{"compound": "L12 Ni₃Ge", "space_group": "Pm3̄m", "method": "DFT-LDA", "mean density of states in a window of roughly ±0.2 eV centred on E_F [states/eV per atom]": 0.562, "mean Fermi velocity ⟨v_F⟩ [10⁵ m/s]": 1.490, "Voigt–Reuss–Hill shear modulus [GPa]": 104.9, "Young's modulus (Voigt–Reuss–Hill average) [GPa]": 275.4, "elastic constant C11 [GPa]": 351.3, "elastic constant C12 [GPa]": 191.1, "experiment": "C11 = 263 GPa (L12), C12 = 143 GPa (single crystal)"}
{"compound": "lanthanum monobismuthide", "space_group": "Fm3̄m", "method": "GGA-PBEsol", "mean density of states in a window of roughly ±0.2 eV centred on E_F [states/eV per atom]": 0.155, "mean Fermi velocity ⟨v_F⟩ [10⁵ m/s]": 5.277, "Voigt–Reuss–Hill shear modulus [GPa]": 28.43, "Young's modulus (Voigt–Reuss–Hill average) [GPa]": 72.37, "elastic constant C11 [GPa]": 133.9, "elastic constant C12 [GPa]": 12.76}
{"compound": "hcp tantalum metal", "space_group": "P6₃/mmc", "method": "DFT-LDA", "mean density of states in a window of roughly ±0.2 eV centred on E_F [states/eV per atom]": 1.252}
{"compound": "Ta₃AlC", "space_group": "Pm3̄m", "method": "r²SCAN", "mean density of states in a window of roughly ±0.2 eV centred on E_F [states/eV per atom]": 1.274, "elastic constant C11 [GPa]": 182.3, "elastic constant C12 [GPa]": 239.4, "elastic constant C44 [GPa]": -15.66}
{"compound": "YAg₂P₂", "space_group": "I4/mmm", "system": "with the lattice vectors of YNi₂P₂", "method": "GGA-PBE", "mean density of states in a window of roughly ±0.2 eV centred on E_F [states/eV per atom]": 0.349}
{"compound": "ZrPtP2Cl2", "space_group": "P2/m", "method": "RPBE", "mean density of states in a window of roughly ±0.2 eV centred on E_F [states/eV per atom]": 0.269}
{"compound": "Ge2Zn3As2O2", "space_group": "I4/mmm", "method": "GGA-PBE", "mean density of states in a window of roughly ±0.2 eV centred on E_F [states/eV per atom]": 0.070}
{"compound": "La₂PbSnO₆", "space_group": "P4/mmm", "method": "TPSS", "remark": "doubtful", "mean density of states in a window of roughly ±0.2 eV centred on E_F [states/eV per atom]": 0.684}
{"compound": "Ta₂Nb₂CN₃", "space_group": "I4/mmm", "system": "+3% biaxial strain in (001), no Poisson relaxation", "method": "r²SCAN", "mean density of states in a window of roughly ±0.2 eV centred on E_F [states/eV per atom]": 0.487, "strain energy E_s [meV per atom]": 46.07, "average of the two in-plane principal stresses (tension taken as positive) [GPa]": 20.94}
{"compound": "ScGeGaTe4", "system": "sheet, on the lattice of ScGeSbTe4", "method": "GGA-PBE", "mean density of states in a window of roughly ±0.2 eV centred on E_F [states/eV per atom]": 0.399}
{"compound": "AgAu2In", "space_group": "F-43m", "method": "GGA-PBEsol", "mean density of states in a window of roughly ±0.2 eV centred on E_F [states/eV per atom]": 0.273, "mean Fermi velocity ⟨v_F⟩ [10⁵ m/s]": 13.10}
{"compound": "AlBAs₂", "space_group": "P3̄m1", "method": "PBEsol+D3(BJ)", "mean density of states in a window of roughly ±0.2 eV centred on E_F [states/eV per atom]": 0.344}
{"compound": "AgHgO", "space_group": "P4/mmm", "method": "revPBE", "mean density of states in a window of roughly ±0.2 eV centred on E_F [states/eV per atom]": 0.412, "mean Fermi velocity ⟨v_F⟩ [10⁵ m/s]": 5.059}
{"compound": "KHg", "space_group": "P-1", "method": "r²SCAN", "mean density of states in a window of roughly ±0.2 eV centred on E_F [states/eV per atom]": 0.454}
{"compound": "RuNi", "space_group": "P4/mmm", "system": "applied [001]–[100] shear of +4.5%", "method": "DFT-LDA", "mean density of states in a window of roughly ±0.2 eV centred on E_F [states/eV per atom]": 1.356, "mean Fermi velocity ⟨v_F⟩ [10⁵ m/s]": 3.746, "strain energy E_s [meV per atom]": 15.22, "shearing stress (τ) [GPa]": 9.302}
{"compound": "AlCu", "space_group": "R-3m", "method": "r²SCAN", "mean density of states in a window of roughly ±0.2 eV centred on E_F [states/eV per atom]": 0.293, "mean Fermi velocity ⟨v_F⟩ [10⁵ m/s]": 9.754}
{"compound": "AgBPb", "space_group": "P6₃/mmc", "method": "GGA-PBEsol", "mean density of states in a window of roughly ±0.2 eV centred on E_F [states/eV per atom]": 0.222}
{"compound": "Ba2FeNbO6", "space_group": "P4/mmm", "method": "r²SCAN+rVV10", "remark": "not the ground state", "mean density of states in a window of roughly ±0.2 eV centred on E_F [states/eV per atom]": 0.145, "spin polarisation near the Fermi level [%]": -52.90, "maximum local spin moment [μB]": 4.001}
{"compound": "K₂ZrWO₆", "space_group": "P4/mmm", "system": "applied [110]–[001] shear of +4.5%", "method": "r²SCAN", "mean density of states in a window of roughly ±0.2 eV centred on E_F [states/eV per atom]": 0.088, "strain energy E_s [meV per atom]": 6.819, "shearing stress (τ) [GPa]": 3.639}
{"compound": "In₂NSb", "space_group": "P4̄m2", "method": "r²SCAN+rVV10", "remark": "doubtful", "mean density of states in a window of roughly ±0.2 eV centred on E_F [states/eV per atom]": 0.383}
{"compound": "Ag₅CuBi₂", "space_group": "Pmm2", "method": "GGA-PBEsol", "mean density of states in a window of roughly ±0.2 eV centred on E_F [states/eV per atom]": 0.363}
{"compound": "HgSn₂", "space_group": "Fm3̄m", "method": "r²SCAN", "remark": "doubtful", "mean density of states in a window of roughly ±0.2 eV centred on E_F [states/eV per atom]": 0.325, "mean Fermi velocity ⟨v_F⟩ [10⁵ m/s]": 7.271}
{"compound": "AlFeCo₂", "space_group": "P4/mmm", "system": "with the lattice vectors of BeFeCo₂", "method": "GGA-PBEsol", "mean density of states in a window of roughly ±0.2 eV centred on E_F [states/eV per atom]": 0.556, "mean Fermi velocity ⟨v_F⟩ [10⁵ m/s]": 3.390, "spin polarisation near the Fermi level [%]": -1.04, "maximum local spin moment [μB]": 2.435, "experiment": "CoFe0.5Al0.5 (Pm-3m): ordered moment = 2.68 μB (film, 10 nm, for Fe, 300 K, XMCD sum rules)"}
{"compound": "HfRh₃", "space_group": "Pm3̄m", "system": "P = 5 GPa", "method": "GGA-PBEsol", "mean density of states in a window of roughly ±0.2 eV centred on E_F [states/eV per atom]": 0.828, "mean Fermi velocity ⟨v_F⟩ [10⁵ m/s]": 4.513, "melting temperature [K]": 2524, "experiment": "HfRh3 (Pm-3m) at ambient pressure: melting point = 2278 K (quoted from Okamoto's review of the experimental Hf-Rh phase diagram)"}